Calculated properties

As2EuMg2 in P-3m1, biaxially strained by -0.5% in the (0001) plane
functional: HSE06
remark: without LO-TO splitting
highest zone-center phonon frequency: 275 cm-1

β-tellurium(VI) oxide, (11-20) in-plane biaxial strain of -4.5%, no out-of-plane cell relaxation
functional: evGW0@PBEsol
calculated band gap: 4.1 eV
measured: unstrained TeO3 (VF3-type rhombohedral (phase I, beta-TeO3), R-3c): band gap 3.25 eV (powder)

Nb5Zr in Cmmm, at 7.5 GPa
functional: r2SCAN
volume: 18 Å³/atom

Ga3AlSbAs3 in P3m1
functional: SevenNet-l3i5 (machine-learned potential)
lowest optical phonon at the zone centre (negative if imaginary): 43.02 cm⁻¹

Nb6MoW3 in Amm2
functional: optB88-vdW
density of states within about 0.2 eV of the Fermi level: 0.789 states/eV per atom

AlCuMg2Se4 in I-42m
functional: PBEsol
volume: 24 Å³/atom

NbHfCN in I-4m2
functional: r²SCAN+SOC
volume: 12 Å³/atom

CaFeOS in P2_1, biaxially strained by -2.4% in the (100) plane
functional: PET-OMat-S+D3(BJ) (machine-learned potential)
volume: 17 Å³/atom
measured: unstrained CaFeOS (P63mc): volume 17.29 Å³/atom (293 K, diffraction)